Computed values

When cubic CoSe2 is calculated with DFT (LDA), the spin moment of Co is 0.00 μB.
When Bi4Ge3O12 (I-43d) is calculated with SCAN, the isotropic shear modulus is 45.4 GPa, the isotropic Young's modulus is 109 GPa, the isotropic Poisson's ratio is 0.201, the elastic constant C11 is 125 GPa, the elastic constant C12 is 28.7 GPa and the elastic constant C13 is 28.7 GPa. In the lab, it shows a C11 of 115.8 GPa (single crystal, 298 K) and a C12 of 27 GPa (single crystal, 298 K).
When cubic SrF2 (Fm-3m) is calculated with LAK, the bulk modulus is 79 GPa. When SrF2 (Fm-3m) is measured, the bulk modulus is 70 GPa (cubic, polycrystal, 293 K).
We ran HSEsol on orthorhombic Bi2S3 and found that its bulk modulus is 34 GPa. In experiments on it, the bulk modulus is 36.6 GPa.
When TaFe2 (P63/mmc) is calculated with DFT (r2SCAN), the magnetic moment is 1.43 μB per atom.
When orthorhombic molybdenum iodide (MoI2) (Cmce) is calculated with DFT (r2SCAN), the cohesive energy is 3.18 eV per atom.
We ran revTPSS on hexagonal titanium indium carbide (Ti2InC) (P6_3/mmc) and found that its elastic constant C33 is 270 GPa, its elastic constant C44 is 97.6 GPa and its elastic constant C66 is 117 GPa.
We ran revPBE+D3 on Nb2CAs MAX phase (remark: without LO-TO splitting) and found that its highest zone-center phonon is 644 cm⁻¹.
We ran PBE+D3 on Nb2C (Pnma) and found that its formation energy is -0.52 eV per atom. When Nb2C (phase not stated) is measured, the formation enthalpy is -45.4 kcal/mol (298 K).
When orthorhombic HfAu3 intermetallic (Pmmn) is calculated with rev-vdW-DF2, the formation energy is -0.51 eV per atom.
We ran DFT-PBE on B1 SrS and found that its volume is 27.8 Å³ per atom. Experimentally, SrS (Fm-3m) has a volume of 27.27 Å³/atom (diffraction).
We ran revPBE on cubanite (CuFe2S3) and found that its volume is 18.8 Å³ per atom. In experiments on it, the volume is 18.65 Å³/atom (diffraction).
We ran LAK on cubic Hf3N4 and found that its elastic constant C33 is 398 GPa, its elastic constant C44 is 97.3 GPa and its elastic constant C66 is 97.3 GPa.
When CeSn3 (Pm-3m) is calculated with DFT-PBEsol, the spin moment of Ce is 0.42 μB.
We ran DFT (r2SCAN) on D023 HfAl3 (I4/mmm) and found that its lattice constant a is 3.973 Å and its lattice constant c is 17.054 Å. Experiment gives HfAl3 (I4/mmm) a = 3.988, c = 17.14 Å (powder X-ray diffraction).
We ran DFT-PBEsol on body-centered orthorhombic BeH2 and found that its volume is 7.3 Å³ per atom. Experiment gives BeH2 (Ibam) a volume of 8.09 Å³/atom (diffraction).